Simulation summary

crystal & space group & method & result & observed \\
\hline
rock-salt CsH & - & MACE-MPA-0 (a learned potential that was trained on PBE), at its own relaxed structure and not DFT's & E_f -0.14 eV/atom & formation enthalpy -54.19 kJ/mol (powder, 298.15 K, National Bureau of Standards evaluation of thermochemical measurements) \\
chrysoberyl (BeAl2O4) & - & B3LYP & calculated VBM–CBM gap 8.64 eV & band gap 9.0 eV (single crystal, 300 K, estimate from VUV reflection and luminescence excitation spectra) \\
alpha-CuInSe2 & - & r2SCAN meta-GGA & calculated VBM–CBM gap 0.00 eV & band gap 1.06 eV (0 K) \\
CsTmCdTe3 & Cmcm & MS2 & mean atomic volume 37.0 Å^3/atom & volume 36.54 Å³/atom (293 K, diffraction) \\